DFT results

Crystal  Symmetry  Case  Functional  Remark  Result  measured
Hf2ZrTaO8  Pmm2, #25  -  MS2  doubtful  DOS near E_F (about ±0.4 eV) 0.286 states/eV per atom  -
WGe2SiO8  Immm  -2.4% biaxial strain in the (001) plane  DFT-PBE  -  DOS near E_F (about ±0.4 eV) 0.234 states/eV per atom; ΔE vs. the undeformed cell 21.23 meV/atom; ⟨σ_∥⟩ (tension positive) -14.56 GPa  -
VMn3O8  Pmmm  +1% biaxial strain in the (010) plane  DFT (LDA)  -  DOS near E_F (about ±0.4 eV) 0.355 states/eV per atom; spin polarization ratio near the Fermi energy 6.71 %; highest spin magnetic moment among all atomic sites 2.520 μ_B  -
Zn3O4  Fd-3m  +2.4% biaxial strain in the (111) plane  RPBE  -  DOS near E_F (about ±0.4 eV) 0.886 states/eV per atom; ΔE vs. the undeformed cell 8.416 meV/atom; ⟨σ_∥⟩ (tension positive) 4.604 GPa  -
ordered Ta0.5Nb0.5B  Pm, #6  -  DFT-PBE  -  DOS near E_F (about ±0.4 eV) 0.216 states/eV per atom  -
Mn2OS  R-3m, #166  ferromagnetic  DFT (LDA)  -  DOS near E_F (about ±0.4 eV) 0.534 states/eV per atom; spin polarization ratio near the Fermi energy -0.79 %; highest spin magnetic moment among all atomic sites 3.990 μ_B  -
PbSiGe2  Ima2, #46  ordered C2 structure  DFT-r2SCAN  -  DOS near E_F (about ±0.4 eV) 0.111 states/eV per atom  -
PdNi6AgIn4  Pmm2, #25  -  PW91  -  DOS near E_F (about ±0.4 eV) 0.750 states/eV per atom  -
YSc2N3  C2/m  +1.5% uniaxial strain along [010]  DFT-PBE  -  DOS near E_F (about ±0.4 eV) 0.038 states/eV per atom  -
ordered Zr0.5Ti0.5Cu  P4mm, #99  -  DFT-PBE  -  DOS near E_F (about ±0.4 eV) 1.020 states/eV per atom; spin polarization ratio near the Fermi energy -1.42 %; highest spin magnetic moment among all atomic sites 1.097 μ_B  -
cementite-type tricobalt carbide  -  -  DFT-r2SCAN  -  DOS near E_F (about ±0.4 eV) 0.864 states/eV per atom; spin polarization ratio near the Fermi energy -60.60 %; highest spin magnetic moment among all atomic sites 1.368 μ_B  -
Mn3SnN  R-3m, #166  under 8 GPa  DFT (LDA)  -  DOS near E_F (about ±0.4 eV) 0.933 states/eV per atom; highest spin magnetic moment among all atomic sites 1.260 μ_B  Mn3SnN (Pm-3m) at ambient pressure: ordered moment = 2.5 μB (powder, for Mn, 250 K, neutron diffraction)
V4CP2  P-62m  -4.5% uniaxial strain along [11-20]  DFT-PBE  -  DOS near E_F (about ±0.4 eV) 0.627 states/eV per atom; ΔE vs. the undeformed cell 23.71 meV/atom; uniaxial stress (tension positive) -14.82 GPa  -
Ni8Ge3Si  Pmm2  -1.5% uniaxial strain along [010]  DFT-r2SCAN  -  DOS near E_F (about ±0.4 eV) 0.530 states/eV per atom; ΔE vs. the undeformed cell 2.285 meV/atom; uniaxial stress (tension positive) -4.384 GPa  -
PtSSe  P-1, #2  ordered, space group P-1, 62% unlike pairs  PBE+D3(BJ)  -  DOS near E_F (about ±0.4 eV) 0.189 states/eV per atom; configurational energy (C2/m ordering taken as zero) -3.719 meV/atom  -
ordered TiS1.4Se0.6  P3m1, #156  -  PBE+D3(BJ)  -  DOS near E_F (about ±0.4 eV) 0.261 states/eV per atom  -